ordered Hg0.5Zn0.5Se in I-42d, no. 122 / HSE06+D3 / calculated energy band gap: 1.07 eV
MoO4Sn in P213, no. 198 / hybrid DFT (HSE06) / calculated energy band gap: 3.96 eV
Ga2Te3Zn2 in I41/amd, no. 141 / hybrid DFT (HSE06) / calculated energy band gap: 0.52 eV
NiAs-type aluminum arsenide in P63/mmc, no. 194 / hybrid DFT (HSE06) / calculated energy band gap: 0.00 eV; vs observed: AlAs (cubic, F-43m): band gap 2.16 eV (indirect)
AsCuGaGeP3Si in P1, no. 1 / an optimally tuned hybrid with spin-orbit coupling / calculated energy band gap: 1.34 eV
La2SiP2S2 in Imma / DFT (r2SCAN) / calculated energy band gap: 0.00 eV
AgS3U in C2/m, no. 12 / hybrid DFT (HSE06) / calculated energy band gap: 1.27 eV
marcasite-type ruthenium diantimonide / hybrid DFT (HSE06) / calculated energy band gap: 0.49 eV; vs observed: band gap 0.29 eV (marcasite, single crystal, electrical resistivity)